Calculated properties

DD-RSH-CAM with spin-orbit coupling predicts that tetragonal Tl4CdI6 [P4/mnc] (geometry optimized at the r²SCAN+rVV10 level) has a computed least direct gap of 2.60 eV. In the lab, Tl4CdI6 (P4/mnc) shows a band gap of 2.8 eV (direct).
r²SCAN0 predicts that trigonal Te [P3121] has a computed least direct gap of 2.15 eV. Experimentally, it has a band gap of 0.33 eV.